[GGA-PBE] Ni2CoFe3 (C2/m), under biaxial strain of +1% in the (001) plane: total magnetic moment per atom = 1.76 μB per atom
[GGA-PBEsol] MnFePd3Ni3 (P4mm), -1.5% biaxial strain in the (001) plane: total magnetic moment per atom = 1.20 μB per atom
[r²SCAN] DyPtBi (F-43m), +0.5% biaxial strain in the (001) plane (remark: doubtful: the cells may be in different spin or electronic states, so their differences needn't come from the stated change): total magnetic moment per atom = 1.63 μB per atom
[GGA-PBEsol] AlAgPtCo (F-43m), at the lattice parameters of RuPtAgAl: total magnetic moment per atom = 0.25 μB per atom
[LDA] MnZn2Te3 (Imm2) (remark: not the ground state): total magnetic moment per atom = 0.83 μB per atom
[GGA-PBE] VSSe (P-6m2), under biaxial strain of -2% in the (0001) plane: total magnetic moment per atom = 0.20 μB per atom
[GGA-PBEsol] cubic RuSrO3, under 10 GPa pressure: total magnetic moment per atom = 0.26 μB per atom [experimental value: RuSrO3 (orthorhombic perovskite, Pnma) at ambient pressure: saturation moment per atom 0.32 μB (single crystal, magnetization)]
[WC] CrYGe3 (P6_3/mmc): total magnetic moment per atom = 0.26 μB per atom
[LDA] Ni2PdPt (Cm), FM: total magnetic moment per atom = 0.50 μB per atom
[GGA-PBE] TaVO4 (Cmmm), (100) biaxial strain, ε∥ = +1%, ε⊥ = 0: total magnetic moment per atom = 0.33 μB per atom
[r2SCAN+D3(BJ)] Al4Tb (Imma), under biaxial strain of -3% in the (001) plane: total magnetic moment per atom = 1.19 μB per atom
[GGA-PBE] NiPtFe6 (P4/mmm), -0.5% uniaxial strain parallel to [100]: total magnetic moment per atom = 2.17 μB per atom